According to HSE06 hybrid DFT, MnPdO4 [P21/c] has a theoretical largest Eg near the Fermi energy of 1.324 eV, a theoretical highest occupied to lowest unoccupied eigenvalue gap of 1.324 eV and a maximum local spin moment of 2.660 Bohr magnetons.
At the PBEsol0 level, double perovskite Ba2HoTaO6 shows a theoretical largest Eg near the Fermi energy of 5.654 eV, a theoretical highest occupied to lowest unoccupied eigenvalue gap of 5.654 eV and a maximum local spin moment of 3.936 Bohr magnetons.
According to HSE06 hybrid DFT, a neutral Ga-on-As antisite defect (Ga_As) in Ga2Al2AsSb3 [C2, No. 5] (32 atoms/cell) has a theoretical largest Eg near the Fermi energy of 0.673 eV and a theoretical highest occupied to lowest unoccupied eigenvalue gap of 0.000 eV.
According to HSE06 hybrid DFT, Ag substituting for Cu in Cu2ZnSnS4 [I-42m] (1 in 10) has a theoretical largest Eg near the Fermi energy of 1.179 eV and a theoretical highest occupied to lowest unoccupied eigenvalue gap of 1.179 eV.
According to HSE06 hybrid DFT, neutral Xe at an interstitial site (Xe_i) in CsCaN3O6 [R3, No. 146] (44 atoms/cell) has a theoretical largest Eg near the Fermi energy of 4.103 eV and a theoretical highest occupied to lowest unoccupied eigenvalue gap of 4.103 eV.
At the DD-RSH-CAM level, a substitutional Bi impurity at the Si site (Bi_Si) (site 2 of 7) in 21R-SiC (14.3% Bi substitution) (remark: doubtful) shows a theoretical largest Eg near the Fermi energy of 0.583 eV. As measured, undoped SiC (21R, R3m) has a band gap of 2.86 eV (4.2 K, indirect, exciton gap (exciton binding energy not added)).
According to r²SCAN+rVV10, a substitutional Si impurity at the Bi site (Si_Bi) in orthorhombic BiCrO3 (site fraction 1/8) (remark: not the ground state) has a theoretical largest Eg near the Fermi energy of 0.566 eV and a theoretical highest occupied to lowest unoccupied eigenvalue gap of 0.566 eV. Measurements on undoped BiCrO3 (monoclinic distorted perovskite, C2/c) find a band gap of 1.4 eV (powder, soft X-ray emission and absorption).
At the HSE06 hybrid DFT level, a neutral Si vacancy (V_Si) (site 1 of 4) in Sr5Ca3Si4 [Pm, No. 6] (24 atoms/cell) shows a theoretical largest Eg near the Fermi energy of 0.665 eV and a theoretical highest occupied to lowest unoccupied eigenvalue gap of 0.040 eV.
At the DD-RSH-CAM level, Cr substituting for Ga in zinc-blende GaN [F-43m] (12.5% Cr) (remark: doubtful: the cells may be in different spin or electronic states, so their differences needn't come from the stated change) shows a theoretical largest Eg near the Fermi energy of 2.545 eV and a theoretical highest occupied to lowest unoccupied eigenvalue gap of 0.000 eV. Measurements on undoped GaN (zincblende, F-43m) find a band gap of 3.3 eV (low temperature).
According to HSE06 hybrid DFT, a substitutional Pb impurity at the Nb site (Pb_Nb) in wolframite-type ScNbO4 [P2/c, No. 13] (site fraction 1/4) has a theoretical largest Eg near the Fermi energy of 3.564 eV, a theoretical highest occupied to lowest unoccupied eigenvalue gap of 0.172 eV, a total spin moment per cell of 1 Bohr magnetons and a maximum local spin moment of 0.308 Bohr magnetons. In the lab, undoped ScNbO4 (monoclinic wolframite-type, P2/c) shows a band gap of 4.8 eV (powder, UV-vis diffuse reflectance).
According to HSE06 hybrid DFT, a substitutional I impurity at the Br site (I_Br) in vacancy-ordered double perovskite Cs2TeBr6 (site fraction 1/24) has a theoretical largest Eg near the Fermi energy of 2.669 eV and a theoretical highest occupied to lowest unoccupied eigenvalue gap of 2.669 eV. In experiments on undoped Cs2TeBr6 (Fm-3m), the optical gap is 1.9 eV (powder, absorption edge).
At the HSE06 hybrid DFT level, a substitutional As impurity at the Se site (As_Se) in CsGaSe2 [C2/c, No. 15] (site fraction 1/16) shows a theoretical largest Eg near the Fermi energy of 1.641 eV, a theoretical highest occupied to lowest unoccupied eigenvalue gap of 1.606 eV, a total spin moment per cell of 1 Bohr magnetons and a maximum local spin moment of 0.435 Bohr magnetons.
According to r2SCAN meta-GGA, a neutral Zn vacancy (site 1 of 7) in MgZn7O8 [Cm] (32-atom cell) has a theoretical largest Eg near the Fermi energy of 1.503 eV and a theoretical highest occupied to lowest unoccupied eigenvalue gap of 0.000 eV.
According to HSE06 hybrid DFT, a substitutional Zr impurity at the Ta site (Zr_Ta) in VTaO4 [I41md, No. 109] (site fraction 1/6) has a theoretical largest Eg near the Fermi energy of 1.200 eV, a theoretical highest occupied to lowest unoccupied eigenvalue gap of 1.200 eV, a total spin moment per cell of 11 Bohr magnetons and a maximum local spin moment of 1.863 Bohr magnetons.
At the HSE06+D3(BJ) level, Hf3Sn2S7Se3 [P3m1, No. 156] shows a theoretical largest Eg near the Fermi energy of 1.136 eV and a theoretical highest occupied to lowest unoccupied eigenvalue gap of 1.136 eV.
At the evGW0@r²SCAN level, B6P5Sb [Cm, No. 8] shows a theoretical largest Eg near the Fermi energy of 1.095 eV and a theoretical highest occupied to lowest unoccupied eigenvalue gap of 1.095 eV.
According to HSE06 hybrid DFT, KNaCuAs [P21/m, No. 11] has a theoretical largest Eg near the Fermi energy of 1.462 eV and a theoretical highest occupied to lowest unoccupied eigenvalue gap of 1.462 eV.
According to DFT-LDA, a substitutional S impurity at the I site (S_I) in a sheet of CdI2 (site fraction 1/24) has a theoretical largest Eg near the Fermi energy of 2.229 eV and a theoretical highest occupied to lowest unoccupied eigenvalue gap of 0.142 eV.
At the HSE06 hybrid DFT level, a neutral Al-on-Ga antisite defect (Al_Ga) (site 3 of 4) in In3Ga4AlSb8 [Cm, No. 8] (48 atoms/cell) shows a theoretical largest Eg near the Fermi energy of 0.385 eV and a theoretical highest occupied to lowest unoccupied eigenvalue gap of 0.385 eV.
According to HSE06 hybrid DFT, a neutral Ca interstitial in SrCaNI [R3m] (28-atom cell) (remark: doubtful: the moment doesn't fit the electron count, so bands are partly filled on this k-mesh) has a theoretical largest Eg near the Fermi energy of 1.951 eV, a theoretical highest occupied to lowest unoccupied eigenvalue gap of 0.000 eV, a total spin moment per cell of 1.75 Bohr magnetons and a maximum local spin moment of 0.215 Bohr magnetons.
According to HSE06 hybrid DFT, CdHgS2 [R-3m, No. 166] has a theoretical largest Eg near the Fermi energy of 1.674 eV and a theoretical highest occupied to lowest unoccupied eigenvalue gap of 1.674 eV.
According to RS-DDH, a neutral O vacancy (V_O) (site 3 of 4) in Mg3Zn4O7 [Imm2, No. 44] (28 atoms/cell) has a theoretical largest Eg near the Fermi energy of 3.355 eV and a theoretical highest occupied to lowest unoccupied eigenvalue gap of 3.355 eV.
According to HSE06 hybrid DFT, a neutral Pb interstitial in PbCl2 [Fm-3m] (24-atom cell) has a theoretical largest Eg near the Fermi energy of 1.954 eV and a theoretical highest occupied to lowest unoccupied eigenvalue gap of 1.266 eV. When PbCl2 (Pnma) is measured, the band gap is 4.86 eV (probably a direct gap, at an unstated temperature, from optical spectra, on microcrystals embedded in NaCl).
At the BLYP level, Cd5ZnS4Se2 [P3m1, No. 156] shows a theoretical largest Eg near the Fermi energy of 0.815 eV and a theoretical highest occupied to lowest unoccupied eigenvalue gap of 0.815 eV.